Formula  Space group  System  Theory  Remark  Result  measured
MgZnO2  P3m1  -  r²SCAN  -  formation energy per atom -2.25 eV atom⁻¹  -
lithium iron arsenide  P4/nmm  same cell size and shape as MnFeAs  PBE  -  average nearest-neighbor distance 2.391 Å; average Li-site bond length (9 nearest neighbors) 2.672 Å  -
rock-salt indium nitride  Fm-3m  same cell size and shape as ScN  TPSS  without LO-TO splitting  ω_max(Γ) 401 cm-1  InN (F-43m): highest zone-centre phonon = 457 cm⁻¹ (film, Raman scattering)
W2Re2S4TeSe3  Pm  2 GPa  PBE+D3(BJ)  -  volume 18.3 Å^3/atom  -
A15 trimolybdenum silicide  -  -  PBEsol  -  volume 14.4 Å^3/atom  volume = 14.61 Å³/atom (diffraction)
LiBiGe2O6  P4/mmm  12 GPa  r²SCAN  -  theoretical band gap Eg 2.40 eV  -
Mo2CoNiP2  P-62m  (0001) plane strained biaxially by +1%  MACE-MPA-0 (machine-learned potential)  -  strain energy Es 2.417 meV/atom; direction-averaged in-plane stress σip (positive for tension) 3.224 GPa  -
4H-tin disulfide  P6_3mc  -  r2SCAN+D3(BJ)  -  formation energy per atom -0.61 eV atom⁻¹  SnS2 (berndtite, P-3m1): formation enthalpy = -36.7 kcal/mol